Q: What does DFT (PBEsol) give for Co4Ru3Al (Cm)?
A: The reflectivity R(λ = 589 nm) is 70.94 %, the refractive index n (λ = 589 nm) is 3.273, the extinction coefficient κ (λ = 589 nm) is 5.176, the refractive index n (λ = 193 nm) is 1.182 and the extinction coefficient κ (λ = 193 nm) is 2.100.

Task: estimate the PBEsol+DMFT result for B2 RhAl (Pm-3m).
Answer: largest lasting magnetic moment of any d shell in the paramagnetic regime 0.050 μB, largest instantaneous d-shell magnetic moment 1.120 μB and quasiparticle mass renormalisation 1.075

Task: estimate the PET-OMat-S (machine-learned potential) result for AgAl3P2Se2 (P-4m2).
Answer: elastic stiffness c44 33.23 GPa, isotropic Poisson ratio (VRH) 0.305, longitudinal sound velocity vl (polycrystalline) 5.278 km s⁻¹, vt (polycrystal) 2.796 km s⁻¹ and Debye temperature from elastic constants 327.2 K

Task: estimate the DFT (PBEsol) result for VCu2 (Immm).
Answer: vt (polycrystal) 2.490 km s⁻¹ and Debye temperature from elastic constants 366.8 K

Task: estimate the PET-MAD-S 1.6 (machine-learned potential) result for Cu2HgSiSeTe3 (Cc).
Answer: atomic volume 27 Å3/atom

Q: What does DFT (r2SCAN) give for VPd5Si (P4/mmm) (using the TiPd5Si cell parameters)?
A: The average nearest-neighbor distance is 2.530 Å and the mean V-site bond distance (CN = 12) is 2.769 Å.

Q: What does DFT (PBEsol) give for ZrTa2Fe3 (P4/mmm)?
A: The density of states within about 0.2 eV of the Fermi energy is 0.778 states/eV per atom, the spin polarization around the Fermi energy is 60.21 %, the polycrystalline shear modulus in the Voigt-Reuss-Hill approximation is 65.66 GPa, the modulus of elasticity (Hill average) is 178.2 GPa, the elastic stiffness c11 is 332.4 GPa and the elastic stiffness c12 is 152.3 GPa.

Q: What does MS-B86bl give for CrRh4 (I4/m) (under biaxial strain of -3% in the (001) plane)?
A: The net spin moment is 0.4 Bohr magnetons per atom.

Task: estimate the LAK result for CrRh3 (Pm-3m) (+3.6% strain along [111], no Poisson relaxation).
Answer: net spin moment 0.4 Bohr magnetons per atom

Task: estimate the hybrid DFT (HSE06) result for Fe5Co2Pd (R3m).
Answer: theoretical energy band gap 0.0 eV

Q: What does WC give for NbMo7 (P4/mmm) (under 5 GPa)?
A: The density of states within about 0.2 eV of the Fermi energy is 0.545 states/eV per atom.

Q: What does DFT (r2SCAN) give for ZrPo (P63/mmc) (+1.5% uniaxial strain along [1-100])?
A: The atomic volume is 26 Å3/atom.
Experiment gives unstrained ZrPo (P63/mmc) a volume of 24.30 Å³/atom (diffraction).